gamma-Si₃N₄ [No. 227] by DFT-HSE06 → computed lowest direct bandgap 4.83 eV; vs experiment: band gap = 4.8 eV (c (cubic))
monoclinic LuCd₄O(BO₃)₃ [No. 8] by HSEsol → computed lowest direct bandgap 3.89 eV
monoclinic LaVI₅O₁₆ [No. 14] by DFT (LDA) → unit-cell parameter a 7.235 Å, b 17.660 Å, lattice parameter c 12.314 Å, unit cell parameter beta 124.31 deg
sillenite-type Bi₁₂GeO₂₀ by DFT-HSE06 → volume 16.1 A^3/atom; vs experiment: volume = 15.82 Å³/atom (diffraction)
cubic K₂Hg(CN)₄ [No. 227] by vdW-DF-cx → formation enthalpy 0.04 eV atom⁻¹; vs experiment: formation enthalpy = -32.2 kJ/mol
orthorhombic PbFeO(BO₃) [No. 62] by DFT-HSE06 → computed energy gap 3.55 eV
C15 ScAl₂ by r2SCAN+D3 → formation enthalpy -0.54 eV atom⁻¹; vs experiment: formation enthalpy = -141.6 kJ/mol, or -0.4892 eV/atom (reaction calorimetry)
monoclinic Pb₄(BO₃)₂(SO₄) [No. 14] by HSEsol → computed lowest direct bandgap 4.29 eV; vs experiment: band gap = 4.03 eV (monoclinic)
cubic LiCu₃TiS₄ [No. 215], at the r2SCAN geometry by HISS → computed energy gap 2.91 eV; vs experiment: band gap = 2.23 eV (powder, diffuse reflectance)
monoclinic CuMnO₂ [No. 12], based on the r²SCAN + U crystal structure by DFT-HSE06 → computed lowest direct bandgap 2.34 eV
Li2ZnSnSe4 [Pc] by rVV10 → volume 25.5 A^3/atom; vs experiment: volume = 24.45 Å³/atom (296 K, diffraction)
hexagonal Zn₂Mo₃O₈ [No. 186] by DFT (LDA) → formation enthalpy -2.14 eV atom⁻¹
bismuthinite (Bi2S3) [Pnma] by vdW-DF-cx, Reuss's bound, as under hydrostatic pressure → incompressibility 40 GPa; vs experiment: bulk modulus = 38.9 GPa (powder, pressure-volume equation of state)
monoclinic SrMgF₄ [No. 4] by HSEsol → unit-cell parameter a 7.447 Å, b 16.752 Å, lattice parameter c 7.733 Å, unit cell parameter beta 104.92 deg
ZnMn2O4 [I41/amd] by PBE+D3 (remark: the highest of several in any direction) → ωLO(Γ) 669 cm^-1
tetragonal ThOSe [No. 129] by DFT-PBE → computed energy gap 0.79 eV; vs experiment: band gap = 1.65 eV (single crystal, single-crystal optical absorption)
orthorhombic BiTaO₄ [No. 52], r2SCAN-D4 optimized structure by DFT-r2SCAN → ion-clamped dielectric constant 5.38
Pd2Si [P-62m] by BLYP → magnetic moment per atom 0.00 μB per atom
antifluorite Rb₂S [No. 225] by HSEsol → unit-cell parameter a 7.665 Å; vs experiment: a = 7.66 Å (CaF2 type)
orthorhombic RuGa₂ [No. 70] by r2SCAN+D3 → volume 13.8 A^3/atom
demicheleite-(Cl) (BiSCl) [No. 62], lattice parameters and atomic positions from r2SCAN+rVV10 by CAM-B3LYP → computed energy gap 5.13 eV; vs experiment: band gap = 1.89 eV (experimental value quoted from Springer Materials)
Nb₂AlC MAX phase [No. 194] by vdW-DF3-opt2 → incompressibility 181 GPa; vs experiment: bulk modulus = 209 GPa (diamond-anvil cell X-ray diffraction)
kesterite-type Cu₂ZnGeS₄ by vdW-DF-cx → unit-cell parameter a 5.295 Å, lattice parameter c 10.515 Å; vs experiment: a = 5.342, c = 10.51 Å (X-ray diffraction)
TiS3 [P21/m] by DFT-HSE06 (remark: the highest polar mode's) → zone-center transverse-optic mode frequency ωTO 587 cm^-1